DFT results

LiNi₃O₄ in Pm3̄m / r2SCAN+U / shear modulus: 105 GPa / Young's modulus: 268 GPa
tantalum dioxybromide in P6/mmm / r2SCAN / shear modulus: 18 GPa / Young's modulus: 46 GPa
LiCuAl₇O₁₄H₅ in R3m / r2SCAN, for one domain at 0 K / size of the longitudinal piezoelectric coefficient d along c: 28.8 pC/N
Mn₂NSe in I4̄2d, double counting: fixed, bands: r2scan, kelvin: 600, wavelength: 5000 / r2SCAN+DMFT at 600 K with no U on the anions and a fixed double counting / paramagnet's gap in DMFT's optics: 0.0 eV / reflectance at 5000 nm by DMFT: 73 % / absorption coefficient at 5000 nm by DMFT: 16.3 per μm / weight of the conductivity under 0.5 eV by DMFT, as a share of the bands': 47 % / solar absorptance of a flat surface by DMFT: 52 % / daylight transmittance of a metal's 10 nm film by DMFT: 40 %
Fe₂RuTe₃Se₃(210) slab in Pmn2₁, without spin polarization / r2SCAN+rVV10 / surface energy: 1.10 J/m2
Al₁₁O₁₅N in P1 / r2SCANh / density: 3.72 g/cm³ / energy above competing phases: 56 meV/atom
antimony arsenide in P6₃mc / r2SCAN / volume: 29.9 Å³/atom; vs experimental value: SbAs (R-3m): volume = 25.35 Å³/atom (diffraction)
Mg₂SnN in Pbcm / r2SCAN / root-mean-square Fermi velocity: 9.71 10⁵ m/s / plasma frequency along a: 5.85 eV / plasma frequency along b: 6.85 eV / plasma frequency along c: 1.58 eV
Li₂BeGeSe₄ in I4̄, temperature: 300 / Boltzmann equation in PET-MAD, on a structure that the potential relaxed and DFT didn't / mean lattice thermal conductivity at 300 K by the Boltzmann equation in a learned potential: 9.59 W/(m K) / lattice thermal conductivity in its best direction at 300 K by the Boltzmann equation in a learned potential: 10.71 W/(m K) / lattice thermal conductivity in its worst direction at 300 K by the Boltzmann equation in a learned potential: 9.03 W/(m K) / ratio of the best direction's lattice thermal conductivity to the worst's at 300 K by the Boltzmann equation in a learned potential: 1.19 / mean lattice thermal conductivity with one isotope of each element at 300 K by the Boltzmann equation in a learned potential: 10.04 W/(m K) / mean width of the phonons, as a share of their frequency, at 300 K by the Boltzmann equation in a learned potential: 1.25 %
Ta₂W₂FeB₄ in C2/m / r2SCAN, with independent particles / film's extinction coefficient k at 193 nm: 2.31 / film's refractive index n at 193 nm: 2.21 / thickness for an optical density of 3 at 193 nm: 45 nm
Fe3RuS8 in R-3 / DD-r2SCANH with spin-orbit coupling / theoretical band gap: 1.42 eV
KNi₂In₉ in P6/mmm, spin-orbit: if heavy / phonons alone in r2SCAN, at 300 K / phonon-limited resistivity at 300 K in r2SCAN, with any correction for spin-orbit coupling: 24.06 μΩ cm / mean free path of electrons at 300 K in r2SCAN, with any correction for spin-orbit coupling: 10.1 nm
La₂BeO₄ in P2₁/c / HSEsol, of the electrons alone, at long wavelengths / refractive index: 2.070 / birefringence: 0.056
Pb2LuTaO6 in R3 / r2SCAN / shear modulus: 47 GPa / Young's modulus: 123 GPa
nickel aluminum oxide in Imma / r2SCAN+U+rVV10 / density: 4.53 g/cm³ / energy above competing phases: 20 meV/atom; vs experimental value: NiAl2O4 (Fd-3m): density = 4.45 g/cm³ (293 K)
TaAlC₂ in R3̄m / PBEsol / theoretical band gap: 0.00 eV